Computed values

DFT (r2SCAN) predicts that the neutral point defect V_Rb in Rb2Li2ZrTe4 [C2, #5] (supercell size: 36 atoms) has a calculated widest band gap in the vicinity of the Fermi level of 1.986 eV and a calculated E_LUMO − E_HOMO of 0.000 eV.

DFT-PBEsol gives the neutral point defect V_O (site 3 of 5) in Cd5B3O9Cl [Cm, #8] (supercell size: 36 atoms) a calculated widest band gap in the vicinity of the Fermi level of 1.542 eV and a calculated E_LUMO − E_HOMO of 1.542 eV.

Experiment gives Si3N4 (Fd-3m) a band gap of 5.05 eV. DFT (r2SCAN) predicts that γ-Si3N4 [Fd-3m, #227] has a calculated widest band gap in the vicinity of the Fermi level of 4.024 eV and a calculated E_LUMO − E_HOMO of 4.024 eV.

DFT (LDA) gives the point defect Pb_Ge in MgAg2GeS4 [I-4, #82] (1 out of 5) a calculated widest band gap in the vicinity of the Fermi level of 0.661 eV and a calculated E_LUMO − E_HOMO of 0.661 eV.

HISS predicts that Cs2Pt3S4 [Fmmm, #69] has a calculated widest band gap in the vicinity of the Fermi level of 3.151 eV and a calculated E_LUMO − E_HOMO of 3.151 eV.

hybrid DFT (HSE06) predicts that H substituting for O (next to 3 V) in CaV2O5 [P21/m] (1 in 20) has a calculated widest band gap in the vicinity of the Fermi level of 1.282 eV, a calculated E_LUMO − E_HOMO of 1.061 eV, a net spin magnetization integrated over the cell of 1 Bohr magnetons and a maximum local spin moment of 1.114 Bohr magnetons.

hybrid DFT (HSE06) gives P substituting for S (next to 3 Cd and 1 Hg) in Cd3Hg2Zn2S7 [R3m] (14.3% P) (remark: doubtful) a calculated widest band gap in the vicinity of the Fermi level of 0.524 eV.

hybrid DFT (HSE06) predicts that the neutral point defect He_i in ordered AlTa0.5Nb0.5O4 [Cm, #8] (supercell size: 36 atoms) has a calculated widest band gap in the vicinity of the Fermi level of 5.323 eV and a calculated E_LUMO − E_HOMO of 5.323 eV.

N12-SX gives the neutral point defect V_Mn (4-fold site) in Mn4SnO8 [C2/m, #12] (supercell size: 26 atoms) (remark: not the ground state) a calculated widest band gap in the vicinity of the Fermi level of 1.597 eV, a calculated E_LUMO − E_HOMO of 0.301 eV, a net spin magnetization integrated over the cell of 25 Bohr magnetons and a maximum local spin moment of 3.934 Bohr magnetons.

r²SCAN+rVV10 gives a neutral H interstitial in Fr3Cu3As2 [R-3m] (32-atom cell) a calculated widest band gap in the vicinity of the Fermi level of 0.743 eV and a calculated E_LUMO − E_HOMO of 0.000 eV.

hybrid DFT (HSE06) gives the point defect Pt_Au in Cs5AuO2Se [P4/mmm, #123] (1 out of 4) (remark: doubtful) a calculated widest band gap in the vicinity of the Fermi level of 1.573 eV.

Measurements on In3AlP4 (alloy, P63mc) find a band gap of 2.05 eV (nanostructure, 300 K, cathodoluminescence). hybrid DFT (HSE06) gives Ga substituting for In (site 1 of 2) in In3AlP4 [I-42m] (1 in 12) a calculated widest band gap in the vicinity of the Fermi level of 2.082 eV and a calculated E_LUMO − E_HOMO of 2.082 eV.

When undoped YCuO2 (phase not stated) is measured, the optical gap is 3.5 eV. hybrid DFT (HSE06) predicts that Ba substituting for Y in delafossite YCuO2 [R-3m] (1 in 7) has a calculated widest band gap in the vicinity of the Fermi level of 3.330 eV, a calculated E_LUMO − E_HOMO of 0.000 eV, a net spin magnetization integrated over the cell of 1 Bohr magnetons and a maximum local spin moment of 0.396 Bohr magnetons.

GW (G₀W₀@PBE) predicts that a neutral O vacancy (next to 2 Hf and 2 Zn) in Zn2HfO4 [Imma] (28-atom cell) has a calculated widest band gap in the vicinity of the Fermi level of 3.469 eV and a calculated E_LUMO − E_HOMO of 3.469 eV.

DSH predicts that the neutral point defect V_Rb in Cs2RbGaF6 [Fm-3m, #225] (supercell size: 40 atoms) has a calculated widest band gap in the vicinity of the Fermi level of 9.335 eV, a calculated E_LUMO − E_HOMO of 1.928 eV, a net spin magnetization integrated over the cell of 1 Bohr magnetons and a maximum local spin moment of 0.447 Bohr magnetons.

hybrid DFT (HSE06) gives ordered ZnS0.25Se0.75 [I-42m, #121] a calculated widest band gap in the vicinity of the Fermi level of 2.622 eV and a calculated E_LUMO − E_HOMO of 2.622 eV.

AM05+U predicts that a neutral vanadium-on-Ac antisite in AcZn2VN4 [I-42m, #121] (supercell size: 32 atoms) has a calculated widest band gap in the vicinity of the Fermi level of 1.263 eV and a calculated E_LUMO − E_HOMO of 1.263 eV.

Measurements on undoped PbTe (rock salt, Fm-3m) find a band gap of 0.19 eV (4 K, earlier experiment). DFT (r2SCAN) gives the point defect Sn_Te in B1 PbTe (1 out of 16) (remark: doubtful) a calculated widest band gap in the vicinity of the Fermi level of 0.491 eV.

HSE06+D3(BJ) predicts that ZnSbI [Cmcm, #63] has a calculated widest band gap in the vicinity of the Fermi level of 1.202 eV and a calculated E_LUMO − E_HOMO of 1.202 eV.

hybrid DFT (HSE06) predicts that BaSn2F5I [Pmma, #51] has a calculated widest band gap in the vicinity of the Fermi level of 3.385 eV and a calculated E_LUMO − E_HOMO of 3.385 eV.

HSE03 gives Hf3S2Se2Te2 [C2, #5] a calculated widest band gap in the vicinity of the Fermi level of 0.651 eV and a calculated E_LUMO − E_HOMO of 0.651 eV.

Experimentally, undoped PbO (α-PbO litharge, tetragonal, P4/nmm) has a band gap of 1.92 eV. hybrid DFT (HSE06) gives the point defect Ta_Pb in PbO [P4/nmm, #129] (12.5% Ta substitution) (remark: doubtful) a calculated widest band gap in the vicinity of the Fermi level of 0.842 eV.

SCAN+rVV10 gives the point defect P_Se (site 4 of 4) in a sheet of ZrSn2S2Se4 (1 out of 12) a calculated widest band gap in the vicinity of the Fermi level of 0.669 eV and a calculated E_LUMO − E_HOMO of 0.000 eV.

HISS predicts that a neutral Cl vacancy (site 2 of 3) in CaMnCl6 [C2] (32-atom cell) has a calculated widest band gap in the vicinity of the Fermi level of 2.059 eV, a calculated E_LUMO − E_HOMO of 2.059 eV, a net spin magnetization integrated over the cell of 13 Bohr magnetons and a maximum local spin moment of 3.825 Bohr magnetons.

M06-SX gives the point defect Hg_Zn (site 3 of 3) in Zn3Mo2O9 [P21/m, #11] (1 out of 6) a calculated widest band gap in the vicinity of the Fermi level of 4.834 eV and a calculated E_LUMO − E_HOMO of 4.834 eV.

In experiments on undoped HfS0.5Se1.5 (alloy, P-3m1), the band gap is 1.35 eV (300 K, optical absorption edge). B3LYP gives the point defect Ta_Hf (next to 3 S and 3 Se) in ordered HfS0.5Se1.5 [P3m1, #156] (1 out of 8) (remark: doubtful) a calculated widest band gap in the vicinity of the Fermi level of 0.443 eV, a net spin magnetization integrated over the cell of 0.500 Bohr magnetons and a maximum local spin moment of 0.228 Bohr magnetons.

GW (G₀W₀@r²SCAN) gives NbSi15N16O8 [P1, #1] a calculated widest band gap in the vicinity of the Fermi level of 2.950 eV and a calculated E_LUMO − E_HOMO of 2.713 eV.

DD-PBE0 predicts that the neutral point defect V_N (next to 2 Ga and 2 In) in In3Ga2AlN6 [P2, #3] (supercell size: 24 atoms) (remark: doubtful) has a calculated widest band gap in the vicinity of the Fermi level of 1.621 eV, a net spin magnetization integrated over the cell of 0.250 Bohr magnetons and a maximum local spin moment of 0.019 Bohr magnetons.

Experiment gives undoped CuBS2 (I-42d) a band gap of 3.61 eV (powder, UV-Vis diffuse reflectance). hybrid DFT (HSE06) predicts that Pd substituting for Cu in CuBS2 [I-42d] (1 in 8) (remark: doubtful) has a calculated widest band gap in the vicinity of the Fermi level of 1.202 eV.

AM05 gives the neutral point defect V_Si in SrCaSiO4 [P21/m, #11] (supercell size: 28 atoms) a calculated widest band gap in the vicinity of the Fermi level of 2.881 eV and a calculated E_LUMO − E_HOMO of 2.881 eV.

SOGGA predicts that the point defect Se_As (4-fold site) in Ba3PAs [Cmmm, #65] (1 out of 6) has a calculated widest band gap in the vicinity of the Fermi level of 0.218 eV and a calculated E_LUMO − E_HOMO of 0.000 eV.

hybrid DFT (HSE06) gives tetragonal zircon BiVO4 [I41/amd] a calculated widest band gap in the vicinity of the Fermi level of 3.872 eV and a calculated E_LUMO − E_HOMO of 3.872 eV.